First-principles data

[LDA] Se2S (space group C2, #5), (001) plane strained biaxially by -3%: energy relative to the unstrained cell = 5.901 meV/atom, mean in-plane stress, positive in tension = -1.364 GPa
[PBEsol] ordered Hf0.5Ti0.5O2 (space group Pmc2_1, #26), +1.5% equibiaxial strain in (100), other strain components zero: hole mass (harmonic mean over directions) = 2.509 m_e, energy relative to the unstrained cell = 4.367 meV/atom, mean in-plane stress, positive in tension = 2.775 GPa
[PET-OMat-S (machine-learned potential)] Al3Ag2Y (space group P6/mmm, #191): volume = 19.3 Å³/atom
[GW (G0W0@PBE)] ordered LiTa0.5Nb0.5O3 (space group R3, #146): calculated smallest direct gap = 5.055 eV
[SevenNet-l3i5 (machine-learned potential)] ordered Cd0.5Zn0.5GeO3 (space group R3, #146): elastic constant C44 = 19.63 GPa, Poisson's ratio (Hill average) = 0.333, longitudinal speed of sound in a polycrystal = 5.146 km/s, transverse speed of sound in a polycrystal = 2.573 km/s, elastic Debye temperature = 384.7 K
[PBEsol] MoTiCN (space group P3m1, #156), +0.5% uniaxial deformation along [0001]: calculated band gap = 0.00 eV
[PBE] simple cubic Sb: lattice constant a = 3.112 Å, density = 6.711 g/cm³, mean distance to the nearest neighbour = 3.112 Å, shortest distance from Sb to another atom = 3.112 Å; vs observed: a = 3.16 Å (diffraction); Sb (α, R-3m): density 6.68 g/cm³
[r²SCAN+rVV10] ordered VWSe3.5Te0.5 (space group P3m1, #156): net moment = 0.16 μB/atom
[LDA] S (space group P3_121, #152) (remark: without LO-TO splitting): top optical phonon = 437 cm-1; vs observed: S (orthorhombic S8, Fddd): highest zone-centre phonon 470 cm⁻¹ (powder, Raman)
[PET-OMat-S (machine-learned potential)] ZrSiC2 (space group P3m1, #156): lowest optical phonon at the zone centre (negative if imaginary) = 30.68 cm⁻¹
[MACE-MPA-0 (machine-learned potential)] WO3 (space group Cmcm, #63), strained +4.5% in shear between [001] and [100]: lowest optical phonon at the zone centre (negative if imaginary) = -59.60 cm⁻¹
[CHGNet 0.3.0 (machine-learned potential)] Co3Pt2Ni3 (space group P-4m2), -1% biaxial strain in the (001) plane: volume = 12.1 Å³/atom
[r2SCAN] Fe2Rb2As2O7 (space group Imm2, #44): largest spin moment on one atom = 3.950 μB
[r2SCAN] HgMg2S2Se (space group Cm, #8), in the Cd2HgS2Se lattice: lowest optical phonon at the zone centre (negative if imaginary) = 40.93 cm⁻¹
[MACE-MPA-0 (machine-learned potential)] Ti2NiAl3 (space group Pmm2): lowest optical phonon at the zone centre (negative if imaginary) = 86.79 cm⁻¹
[LDA] Al5GaP3Sb3 (space group Cm, #8), -1% uniaxial deformation along [010]: volume = 24.0 Å³/atom